Crystal, Symmetry, Case, Functional, Result, experimental value
hexagonal antiperovskite Ba3SbN, P63/mmc, -, r²SCAN+rVV10, cell volume per atom 32.5 Å^3/atom, -
praseodymium manganese rhodium silicide (PrMnRhSi2), I-4m2, (1 0 5) surface, r²SCAN, specific surface energy 1.65 J m-2, -
FeRh6B3, Cm, -, r²SCAN, D_calc 10.27 g/cm^3; signed distance to the hull of all other phases (positive above) 40 meV/atom; E_coh per atom 5.88 eV/atom; electronic DOS g(EF) 0.68 per eV per atom, -
C4H2O2SCl2, C2/c, -, r²SCAN+D4, cell volume per atom 15.0 Å^3/atom, "volume = 15.96 Å³/atom (296 K, diffraction)"
Cd3Te2Se, P3m1, -, r²SCAN+rVV10, D_calc 5.71 g/cm^3; signed distance to the hull of all other phases (positive above) 16 meV/atom; E_coh per atom 2.51 eV/atom, -
LaAg2Bi2, Cmcm, (101) surface, r²SCAN+rVV10, specific surface energy 0.94 J m-2, -
low-pressure magnesium boron nitride, -, (11-20) surface, r²SCAN, specific surface energy 1.20 J m-2, -
ZrVI6, P-31m, -, r²SCAN+D4, chain binding energy 114 meV/Å; energy of the isolated chain relative to the most stable bulk phase 114 meV/Å, -
barium ruthenium oxide (BaRuO4), I41/a, -, r²SCAN, cell volume per atom 16.7 Å^3/atom, -
chalcopyrite BeGeAs2, -, -, HSE, calculated minimum vertical gap between the valence and conduction bands 1.71 eV, -
KZn2(HPO4)(PO4), P-1, -, r²SCAN, net magnetization 0.00 μB per atom, -
zinc(II) hydroxide, P212121, (1 0 2) surface, r²SCAN+rVV10, specific surface energy 0.80 J m-2, -